Simulation summary

formula  space group  system  experimental value  functional  remark  result
RbV2F7  Cmmm  -  -  r2SCAN meta-GGA  -  largest single-site spin moment (m_max) 1.870 μB
CaCr2Nb2O9  Aea2  -  -  PBE+U  -  largest single-site spin moment (m_max) 2.980 μB
cubic perovskite KNiF3  -  -  ordered moment = 2.2 μB (cubic, for Ni, 4.2 K)  GGA-PBEsol  -  largest single-site spin moment (m_max) 1.539 μB
NaMnFeF6  P321  -  ordered moment = 4.7 μB (for Mn, 2 K, neutron powder diffraction)  PBE+U  -  largest single-site spin moment (m_max) 4.670 μB
RbFeSe2O8  P321  -  -  PBE+U  -  largest single-site spin moment (m_max) 4.340 μB
VMoN2  P4/mmm  -  -  WC  doubtful  largest single-site spin moment (m_max) 0.405 μB
Bi2FeAlO6  R3  +1.5% uniaxial strain along [0001]  -  GGA-PBEsol  not the ground state  largest single-site spin moment (m_max) 3.950 μB; strain energy per atom 1.072 meV per atom; σ (uniaxial, tension positive) 2.275 GPa
VSSe  -  sheet  -  GGA-PBE  -  largest single-site spin moment (m_max) 0.915 μB